formula	symmetry	experiment	functional	remark	E_form [eV per atom]
Ag2O2Sr	P-3m1	-	SevenNet-0 (machine-learned potential)	-	-1.07
Al2InN4Sc	P2/m	-	MS2	-	-1.05
GePdSiV	Pmn21	-	PET-OMat-S (machine-learned potential)	-	-0.27
H4La4S2SeTe	C2/m	-	r²SCAN+D3(BJ)	doubtful: it includes the strain energy of another functional's geometry	-1.77
CaY2S3O	Cm	-	vdW-DF2	-	-2.72
Bi2FO4Tl	C2/m	-	PBEsol	-	-1.29
NaSr2AgCl6	R3	-	r2SCAN	-	-2.22
As4Se3TeTi4	C2	-	PBEsol	doubtful: it relaxed to a cell whose proportions differ from the given one's by over 8%	-0.90
K2LuGaO4	P2/m	-	r2SCAN	-	-2.39
InGa3VSb5	R3m	-	PET-OMat-S (machine-learned potential)	-	0.03
NaLa2RbTe4	P2/m	-	PBEsol	-	-1.38
In2Mg2Se6Zn	P1	-	r2SCAN	-	-0.99
ZrAl2Si	I4/mmm	-	SevenNet-l3i5 (machine-learned potential)	-	-0.49
CaRu2GeAs	I4mm	-	r²SCAN-L	-	-0.60
Br6Rb3Y	R-3	-	r2SCAN	-	-2.20
BiCuO2	P63/mmc	-	LDA	-	-0.99
Ag2CaSe2	P-3m1	-	r2SCAN	-	-0.99
B2 CoSi	-	CoSi (P213): formation enthalpy = -95 kJ/mol (give or take 0.021, at 298 K, by Knudsen effusion mass spectrometry)	MS-B86bl	doubtful: it includes the strain energy of another functional's geometry	-0.44
SrGaAlTe4	P4/nbm	-	r²SCAN+D3(BJ)-ATM	-	-0.94
BeGeK2Te4	I-4	-	SOGGA11	doubtful: it includes the strain energy of another functional's geometry	-0.50
Al2BN4Sc	Pm	-	r2SCAN	-	-1.28
AsCZr2	R3m	-	rVV10	-	-0.91
HfMgRhRu	F-43m	-	r2SCAN	-	-0.66
HfP2Ru2	I4/mmm	-	LDA	-	-0.85
HfP2Sc	P4/mmm	-	PBEsol	-	-1.47
Pb4S3Se2Sn	Imm2	-	PET-OMat-S (machine-learned potential)	-	-0.52
Cd6SeTe5	P31m	-	SevenNet-0 (machine-learned potential)	-	-0.51
Ba4SSe3	Cmmm	-	PBEsol	-	-2.09
InAl4P3As2	Imm2	-	r2SCAN	-	-0.62
Cu2LaY	Amm2	-	r2SCAN	-	-0.18
S2Sb2SnTe2	R3m	-	r2SCAN	doubtful: it includes the strain energy of another functional's geometry	-0.21
Bi2O8SrZr	C2/m	-	SevenNet-l3i5 (machine-learned potential)	-	-1.75